{"compound": "IrLi4O6Ru", "space_group": "No. 5", "method": "DFT-PBE", "volume [Å³ per atom]": 9.2}
{"compound": "WMo", "space_group": "Cmme", "system": "+3% biaxial strain in the (100) plane", "method": "DFT-r2SCAN", "volume [Å³ per atom]": 16.5}
{"compound": "AlMn2P2", "space_group": "No. 65", "method": "MACE-MPA-0 (machine-learned potential)", "remark": "doubtful: it relaxed to a cell whose proportions differ from the given one's by over 8%", "volume [Å³ per atom]": 14.6}
{"compound": "CoNi3Si8", "space_group": "Pmmm", "method": "RPBE", "volume [Å³ per atom]": 13.5}
{"compound": "PbSnCTe", "space_group": "R3m", "system": "+3% uniaxial strain along [11-20]", "method": "rev-vdW-DF2", "volume [Å³ per atom]": 25.3}
{"compound": "Co8Ga2NiSm", "space_group": "No. 141", "method": "DFT-PBE", "volume [Å³ per atom]": 13.0}
{"compound": "HfO7SiY2", "space_group": "No. 8", "system": "+0.5% uniaxial strain along [001]", "method": "MACE-MPA-0 (machine-learned potential)", "volume [Å³ per atom]": 14.9}
{"compound": "CsCl-type sodium chloride", "expt.": "NaCl (Fm-3m): volume = 22.42 Å³/atom (295 K, diffraction)", "method": "DFT (LDA)", "volume [Å³ per atom]": 19.2}
{"compound": "SrCa3O4", "space_group": "R-3m", "method": "DFT-PBE", "volume [Å³ per atom]": 15.0}
{"compound": "K2Mn6O7", "space_group": "No. 136", "method": "PBE+U", "volume [Å³ per atom]": 14.8}
{"compound": "h-scandium nitride", "expt.": "ScN (Fm-3m): volume = 11.39 Å³/atom (diffraction)", "method": "PET-OMat-S (machine-learned potential)", "volume [Å³ per atom]": 13.6}
{"compound": "Al3GaTiZr3", "space_group": "No. 6", "method": "r2SCAN+D3(BJ)", "volume [Å³ per atom]": 18.0}
{"compound": "AsBaCdF", "space_group": "No. 129", "method": "SevenNet-l3i5+D3(BJ) (machine-learned potential)", "volume [Å³ per atom]": 23.2}
{"compound": "InN7Sc5Y", "space_group": "No. 8", "system": "-2% biaxial strain in the (001) plane", "method": "DFT-PBE", "volume [Å³ per atom]": 11.9}
{"compound": "ReSSe", "space_group": "No. 2", "system": "+1% biaxial strain in the (001) plane", "method": "PET-OMat-S+D3(BJ) (machine-learned potential)", "volume [Å³ per atom]": 19.3}
{"compound": "Cd2CrPt2Ru", "space_group": "No. 160", "method": "DFT-PBE", "remark": "doubtful", "volume [Å³ per atom]": 19.9}
{"compound": "Fe3Nb", "space_group": "No. 225", "method": "DFT-r2SCAN", "volume [Å³ per atom]": 13.0}
{"compound": "nickel(II) chloride (NiCl2)", "space_group": "No. 12", "expt.": "NiCl2 (R-3m): volume = 20.31 Å³/atom (diffraction)", "method": "rVV10", "remark": "not the ground state", "volume [Å³ per atom]": 20.1}
{"compound": "Ta3NbRu4", "space_group": "Pmmm", "system": "at 1.5 GPa", "method": "MACE-MPA-0 (machine-learned potential)", "volume [Å³ per atom]": 16.1}
{"compound": "L10 iron platinum", "space_group": "No. 123", "system": "+0.5% biaxial strain in the (001) plane", "expt.": "unstrained FePt (P4/mmm): volume = 13.70 Å³/atom (diffraction)", "method": "MEAM (force field)", "volume [Å³ per atom]": 13.4}
{"compound": "ordered Sn0.125Ge0.75Si0.125", "space_group": "No. 160", "system": "-1% biaxial strain in the (11-20) plane", "method": "PET-OMAD-S (machine-learned potential)", "volume [Å³ per atom]": 23.5}
{"compound": "GaGe", "space_group": "No. 119", "method": "DFT-PBE", "volume [Å³ per atom]": 19.2}
{"compound": "MgO6Sn2Zn", "space_group": "No. 146", "method": "DFT-PBE", "volume [Å³ per atom]": 11.6}
{"compound": "Hf3P2S3", "space_group": "P-62m", "system": "-3% biaxial strain in the (0001) plane", "method": "PET-MAD-S 1.6 (machine-learned potential)", "volume [Å³ per atom]": 18.4}
{"compound": "HfZrGe2O8", "space_group": "C222", "method": "DFT-PBE", "volume [Å³ per atom]": 12.7}
{"compound": "BaO6PbZr2", "space_group": "No. 25", "system": "+1% uniaxial strain along [001]", "method": "PET-OMat-S (machine-learned potential)", "volume [Å³ per atom]": 15.2}
{"compound": "CoCu2Ti", "space_group": "No. 99", "system": "+1.5% biaxial strain in the (001) plane", "method": "MACE-MPA-0 (machine-learned potential)", "volume [Å³ per atom]": 12.9}
{"compound": "Ti3Co3GeSi2", "space_group": "P-62m", "system": "+1% uniaxial strain along [1-100]", "method": "MACE-MPA-0 (machine-learned potential)", "volume [Å³ per atom]": 13.3}
{"compound": "TaNbCo6", "space_group": "P4/mmm", "method": "DFT-PBE", "volume [Å³ per atom]": 12.0}
{"compound": "GeSi2", "space_group": "No. 119", "method": "GFN1-xTB (tight binding)", "volume [Å³ per atom]": 22.7}
{"compound": "CN3Nb4", "space_group": "No. 38", "system": "P-6m2 order", "method": "DFT (LDA)", "volume [Å³ per atom]": 10.6}
{"compound": "ordered Sc0.5Ga0.5N", "space_group": "No. 12", "system": "+1% biaxial strain in the (001) plane", "method": "DFT-PBE", "volume [Å³ per atom]": 10.8}